First-principles data

SOGGA gives a VRh2Ga(100) slab [I4/mmm] (7.8 Å film) a work function Φ of 4.44 eV.
GAM predicts that the (001) surface of CsTl4I5 [Immm] (12.5 Å film) has a CBM depth below vacuum of 2.62 eV.
PBEsol gives Co on the W site in alpha-WO3 [P4/ncc] (1 in 8) a calculated E_gap (HOMO-LUMO) of 0.155 eV.
PBEsol predicts that RuNi3InSi7 [Amm2] (middle pair) has a density of states within about 0.4 eV of the Fermi energy of 0.287 states/eV per atom and an energy of the pair relative to the two isolated defects of -0.097 eV.
r2SCAN+SOC predicts that neutral Ti on the Sc site in ScHf2Zr4Ti [P4/mmm] (32-atom cell) has a density of states within about 0.4 eV of the Fermi energy of 1.414 states/eV per atom.
HSE06 gives neutral H in an interstitial position in Ti3AuAl2 [P4/mmm] (24-atom cell) a density of states within about 0.4 eV of the Fermi energy of 0.593 states/eV per atom.
HISS predicts that the (10-11) surface of Ti3Al [P63/mmc] (16.8 Å film) has a specific surface energy of 2.38 J/m2.
PBEsol predicts that Cr substituting for Rh in RhSn2 [I4/mcm] (1 in 8) has a density of states within about 0.4 eV of the Fermi energy of 0.431 states/eV per atom, a spin polarization near the Fermi level of -4.74 % and a largest on-site spin moment of 2.559 μ_B.
PBEsol gives Li3AgCd2Ge2Se6Te2 [P1] an atomic volume of 25.7 Å³/atom.
LDA predicts that a UIrSn(10-10) slab [P-62m] (18.9 Å film) has a work function Φ of 3.50 eV.
optB88-vdW predicts that the neutral Pt vacancy (site 3 of 3) in La4Pt3Zn [Pmm2] (32-atom cell) has a density of states within about 0.4 eV of the Fermi energy of 0.879 states/eV per atom.
r2SCAN+D3(BJ) predicts that In on the Sn site (site 2 of 4) in Sn2Si2Ge3 [Cm] (1 in 12) has an energy of substitution of 0.24 eV.
PBEsol predicts that a Cd5Se2Te3(100) slab [Imm2] (4.5 Å film) has a calculated band-gap energy of 1.95 eV. As measured, bulk CdSe0.4Te0.6 (alloy) has a band gap of 1.32 eV (minimum of gap versus composition).
r2SCAN+rVV10 gives In on the Al site (next to 3 Al, 1 Hf and 12 Mn) in HfMn8Al3 [P3m1] (1 in 9) (remark: doubtful: the cells may be in different spin or electronic states, so their differences needn't come from the stated change) an energy of substitution of 5.15 eV.
r2SCAN+SOC predicts that a SrCa2Zn2Si2(11-20) slab [R-3m] (6.3 Å film) (remark: doubtful: it includes the strain energy of another functional's geometry) has a specific surface energy of 0.93 J/m2.
PBEsol predicts that Al substituting for Co (next to 4 Co and 8 Ir) in Ir5Co3 [Cmmm] (1 in 12) has a density of states within about 0.4 eV of the Fermi energy of 1.268 states/eV per atom, a spin polarization near the Fermi level of -0.77 %, a net spin magnetisation per cell of 7.334 μ_B and a largest on-site spin moment of 1.398 μ_B.
SevenNet-0 (machine-learned potential) predicts that F substituting for O (2-fold site) in LiNbO3 [Pm] (1 in 18) has an energy of substitution of -0.79 eV.
HSE06 gives a neutral native Ca interstitial in Ba3CaTe4 [Cmmm] (32-atom cell) a calculated largest energy gap near the Fermi level of 2.181 eV and a calculated E_gap (HOMO-LUMO) of 0.000 eV.
PET-MAD-S 1.6 (machine-learned potential) gives α-Ta2C [P-3m1] an atomic volume of 13.8 Å³/atom. As measured, Ta2C (P-3m1) has a volume of 13.77 Å³/atom (293 K, diffraction).
r2SCAN predicts that a HgGa2Se2(010) slab [C2/m] (7.5 Å film) has a CBM depth below vacuum of 3.88 eV.
PBEsol predicts that SrCaZr2O6 [Pmn2_1] has an atomic volume of 13.2 Å³/atom.
rev-vdW-DF2 gives a Ti2Ru3Ga(10-10) slab [P-3m1] (3.7 Å film) a work function Φ of 4.57 eV.
PET-MAD-S 1.6 (machine-learned potential) predicts that TaCu2Zn3 [P4/mmm] has an elastic stiffness c44 of 108.5 GPa, a Poisson's ratio ν_H in the Hill approximation of 0.336, a longitudinal sound velocity v_l (polycrystalline) of 4.387 km s⁻¹, a transverse elastic wave velocity in the polycrystal of 2.182 km s⁻¹ and a Θ_D (elastic) of 306.0 K.
MACE-MPA-0 (machine-learned potential) gives the (100) surface of Ag3Cu [P4/nmm] (7.1 Å film) a specific surface energy of 0.91 J/m2.